compound	space group	case	functional	remark	result	observed
TiPt$_{2}$S$_{3}$Se$_{3}$	Cm	-	rVV10	without LO-TO splitting	maximum zone-center phonon frequency (no LO-TO splitting) 377 1/cm	-
manganese(II) oxide	Cmc2$_{1}$	under biaxial strain of -2% in the (001) plane	HSE	-	volume per atom 12.9 Å3/atom	unstrained MnO (Fm-3m): volume 10.99 Å³/atom (diffraction)
Cs$_{4}$Ba$_{3}$SrBi$_{4}$	I$\bar{4}$2m	-	HSE	-	calculated band gap 1.07 eV	-
NaIF$_{6}$	R$\bar{3}$	-	HSE	-	calculated E$_{g}$ (direct) 4.837 eV	-